| Formula | Space group | System | observed | Theory | Remark | Result |
|---|---|---|---|---|---|---|
| AlCaPdSi₂ | I4̄m2, no. 119 | - | - | PBEsol | - | resistivity times mean free path, ρλ (in the basal plane) 18.16 10⁻¹⁶ Ω m²; resistivity times mean free path, ρλ (along c) 23.68 10⁻¹⁶ Ω m²; Poisson's ratio (Hill average) 0.269; longitudinal speed of sound in a polycrystal 6.320 km/s; transverse speed of sound in a polycrystal 3.555 km/s; elastic Debye temperature 456.1 K |
| BiIn₂Pt₄SbTi₄ | I4̄, no. 82 | +1.5% uniaxial strain along [110] | - | DD-r²SCANH+SOC | - | computed band gap 1.02 eV |
| Al₂WZn | I4/mmm, no. 139 | - | - | MACE-MPA-0 (machine-learned potential) | - | bulk modulus 149 GPa |
| Li₃Zn | Fm3̄m, no. 225 | - | - | MACE-MPA-0 (machine-learned potential) | - | formation energy -0.10 eV per atom |
| Co₂GeRhY₂ | C2/m, no. 12 | - | - | WC | doubtful: it includes the strain energy of another functional's geometry | formation energy -0.55 eV per atom |
| AlO₆Pb₂Ta | Fm3̄m, no. 225 | at 4.5 GPa | - | SevenNet-0 (machine-learned potential) | without LO-TO splitting | highest zone-center phonon frequency 844 cm⁻¹ |
| cadmium diarsenide (CdAs₂) | I4₁22, no. 98 | -1.6% uniaxial strain along [001] | - | PET-OMAD-S (machine-learned potential) | - | lowest optical phonon at the zone centre (negative if imaginary) 44.56 cm⁻¹ |
| CrF₆InPb | P3, no. 143 | - | - | rVV10 | - | net magnetic moment 0.33 μB per atom |
| lithium cesium tungstate (CsLiWO₄) | I4̄, no. 82 | - | - | rSCAN | - | computed band gap 5.25 eV |
| ordered Ti₂Mg₀.₂₅Cd₀.₇₅ | C2/m, no. 12 | - | - | r²SCAN | - | transverse speed of sound in a polycrystal 2.621 km/s; elastic Debye temperature 331.8 K |
| Ir₃Mg | Imm2, no. 44 | at 6 GPa | - | r²SCAN | - | computed band gap 0.00 eV |
| RuPtAl2 | P4/mmm | - | - | PBEsol | - | density of states within about 0.2 eV of the Fermi level 0.168 states/eV per atom; mean Fermi velocity 7.754 10⁵ m/s; shear modulus (Hill average) 112.9 GPa; Young's modulus (Hill average) 288.8 GPa; elastic constant C11 368.2 GPa; elastic constant C12 131.7 GPa |
| ordered Si₀.₂₅Ge₀.₇₅Cl₂ | Pm, no. 6 | - | - | rVV10 | - | bulk modulus 12 GPa |
| CaPtN | P42/mmc | +3% biaxial strain in the (110) plane | - | r²SCAN+SOC | - | volume 17.3 Å³ per atom |
| IrLiTe₂ | P3̄m1, no. 164 | - | - | r²SCAN | - | volume 22.0 Å³ per atom |
| SrRuCoAs2 | I-4m2 | - | - | MACE-MPA-0 (machine-learned potential) | - | volume 19.4 Å³ per atom |
| AsCZr₂ | P6₃/mmc, no. 194 | on the lattice of Ti2CAs | - | r²SCAN | - | resistivity from phonons at 300 K (in the basal plane) 32.19 μΩ cm; resistivity from phonons at 300 K (along c) 22.82 μΩ cm; electron-phonon coupling constant λ 0.620; electrons' mean free path at 300 K 4.439 nm |
| Al₄NbTi | F4̄3m, no. 216 | - | - | MACE-MPA-0 (machine-learned potential) | without LO-TO splitting | highest zone-center phonon frequency 526 cm⁻¹ |
| Cs2GeCl5I | I4mm | - | - | r²SCAN+D3(BJ) | - | volume 32.0 Å³ per atom |
| tin(IV) oxide (SnO₂) | Fddd, no. 70 | - | SnO2 (cassiterite, P42/mnm): bulk modulus = 200 GPa (isothermal) | r²SCAN | - | bulk modulus 165 GPa |
| I₂InRb | C2/c, no. 15 | - | - | LDA | doubtful | mean electron effective mass 0.40 electron masses |
| strontium carbonate (SrCO₃) | R3m, no. 160 | +0.75% uniaxial strain along [0001] | unstrained SrCO3 (Pnma): volume = 12.95 Å³/atom (diffraction) | SevenNet-0 (machine-learned potential) | - | volume 13.5 Å³ per atom |
| Au₁₀CrMo | C2/m, no. 12 | - | - | r²SCAN | - | formation energy 0.09 eV per atom |
| Al₂As₃Ga | C222, no. 21 | on the lattice of GaAl2P3 | - | TASK | - | computed smallest direct gap 2.237 eV |